Simulation summary

In experiments on ScAl (Pm-3m), a = 3.45 Å (CsCl type, 298 K). Within revPBE+D3, B2 ScAl is found to have a lattice constant a of 3.310 Å.

Experiment gives Ba2SmInSe5 (Cmc21) a = 4.287, b = 18.805, c = 13.25 Å (153 K, diffraction, on the paper's own axes). Within rVV10, Ba2SmInSe5 (Cmc21) is found to have a lattice constant a of 4.356 Å, a lattice constant b of 19.151 Å and a lattice constant c of 13.446 Å.

Measurements on AgAsSe2 (rocksalt (B1), Fm-3m) find a band gap of 0.9 eV. Within HSEsol, AgAsSe$_2$ (R$\bar{3}$m) is found to have a calculated band gap of 0.3 eV.

Experimentally, Ba3GeS5 (Pnma) has a volume of 27.49 Å³/atom (296 K, diffraction). Within r2SCANh, Ba$_3$GeS$_5$ (Pnma) is found to have a volume of 28 Å³ per atom.

Within HSE, CuHg(SeO3)2 (P21/c) is found to have a calculated least direct gap of 3.86 eV.

Within optB88-vdW, perovskite neodymium scandate is found to have an elastic constant C33 of 280 GPa, an elastic constant C44 of 86.3 GPa and an elastic constant C66 of 102 GPa.

When Hf2Au (I4/mmm) is measured, the volume is 20.19 Å³/atom (diffraction). Hf$_2$Au (I4/mmm) was studied in MACE-MPA-0 (a learned potential that was trained on PBE), at its own relaxed structure and not DFT's, where its volume equals 20 Å³ per atom.

When Co (P63/mmc) is measured, a = 2.51, c = 4.1 Å (α, hcp). hcp Co (P63/mmc) was studied in LAK, where its lattice constant a equals 2.528 Å and its lattice constant c equals 4.122 Å.

As measured, Mn2O3 (Pbca) has a volume of 10.43 Å³/atom (diffraction). Within r2SCANh, Mn2O3 (Pbca) is found to have a volume of 10 Å³ per atom.

As measured, Cr2GeC (P63/mmc) has a shear modulus of 80 GPa (ultrasound), a Young's modulus of 200 GPa (polycrystal) and a Poisson's ratio of 0.29 (211 MAX phase). chromium germanium carbide MAX phase was studied in AM05, where its isotropic shear modulus equals 91.7 GPa, its isotropic Young's modulus equals 242 GPa, its isotropic Poisson's ratio equals 0.319, its elastic constant C11 equals 341 GPa, its elastic constant C12 equals 162 GPa and its elastic constant C13 equals 155 GPa.

Within revPBE+D3, Fe$_2$Ge$_3$ (P$\bar{4}$c2) is found to have a net moment of 0.0 μB per atom.

Within HSE, BaHgS$_2$ (Pmc2$_1$) is found to have an energy of formation of -1.3 eV per atom.

Zr$_2$InC MAX phase (P6$_3$/mmc) was studied in GGA-PBEsol, where its volume equals 18 Å³ per atom.

Experiment gives CoP2 (P21/c) a band gap of 0.34 eV (powder, temperature dependence of resistivity). Within B3LYP, cobalt diphosphide (P2$_1$/c) is found to have a calculated band gap of 1.1 eV.

Experiment gives USi3 (Pm-3m) a volume of 16.44 Å³/atom (diffraction). Within optB88-vdW, uranium trisilicide (Pm$\bar{3}$m) is found to have a volume of 17 Å³ per atom.

In experiments on GdRu2 (P63/mmc), a = 5.276, c = 8.904 Å (MgZn2 type (C14)). Within r²SCAN, C14 GdRu$_2$ is found to have a lattice constant a of 5.260 Å and a lattice constant c of 8.964 Å.